β-B4CuO7 by r2SCAN+U -> formation energy -2.35 eV/atom
Mg3NiY (Cmcm) by r2SCAN+rVV10 -> magnetic moment 0.00 μB/atom
BiLaSe3 (Pnma) by r2SCAN+rVV10 -> density 6.93 g/cm³, energy above competing phases 28 meV/atom, cohesive energy 4.35 eV/atom
wolframite-type MgO4W (P2/c), neutral Va_O center, O-rich by DFT (r2SCAN) -> formation energy 5.58 eV
Wadsley–Roth Nb9O25V by hybrid DFT (HSE06) -> calculated least direct gap 3.72 eV
IrLuNi (Imma) by DFT (r2SCAN) -> formation energy -0.73 eV/atom
Ni5Ti3 (P4/mmm) by DFT (r2SCAN) -> formation energy -0.40 eV/atom
PrTe6U (Amm2) by r2SCAN+rVV10 -> volume 31.2 Å³/atom
CsAu3Ga2 (Pnma) by DFT (r2SCAN) -> shear modulus 21 GPa, Young's modulus 57 GPa
Bi2O10Se3 (C2/c) by hybrid DFT (HSE06) -> calculated least direct gap 5.10 eV
(111)-oriented Al2Gd3Ni6 surface (Im-3m) by DFT (r2SCAN) -> work function 3.66 eV
BCrO4Pb (Pnma) by r2SCAN+rVV10 -> magnetic moment 0.00 μB/atom
BLuPt2 (P6222) by RPBE -> adsorption energy of S by RPBE -2.304 eV
CsPb2I5 (I4/mcm) by r2SCAN+rVV10 -> magnetic moment 0.00 μB/atom
Ag16ScIn7B8S32 (I-4), (101) surface by DFT (r2SCAN) -> surface energy 0.31 J/m2
Pt2Si3 (P63/mmc) by DFT (r2SCAN) -> formation energy -0.54 eV/atom
zircon-type HoO4V by DFT (r2SCAN) -> volume 13.1 Å³/atom [expt.: volume = 12.98 Å³/atom (diffraction)]
AgAlO2 (P63/mmc) by DFT (r2SCAN) -> magnetic moment 0.00 μB/atom
(100)-oriented Cd2InLiSe4 surface (Pmn21) by DFT (r2SCAN) -> surface energy 0.38 J/m2
BaMo3Se3 (P63/m) by DFT (r2SCAN) -> volume 22.7 Å³/atom
Br2ClLi7O2 (I4/mmm), neutral Va_Li center by DFT (r2SCAN) -> change of the net moment by a vacancy 1 μB
Y3Co2Si7 (Cmmm) by DFT (r2SCAN) -> density 4.89 g/cm³, energy above competing phases 47 meV/atom, cohesive energy 5.17 eV/atom, states at Fermi level 0.46 per eV per atom
Li4Mn3Ni3O12 (P-1) by r2SCAN+U (remark: the magnetic order is undecided) -> largest atomic moment 2.65 μB, magnetisation 0.51 T, lead of parallel spins over the best other order -5 meV per magnetic atom
CuGa3N20O56 (C2) by r2SCAN+rVV10 -> formation energy -0.42 eV/atom